Cs2PaF7 (C2/c): theory against experiment

Volume: calculated: HSE06 19.04 Å³/atom; PBEsol 18.17 Å³/atom; PET-MAD-S 1.6 (machine-learned potential) 18.58 Å³/atom; r2SCAN 18.45 Å³/atom | measured: 18.07 Å³/atom (100 K, diffraction)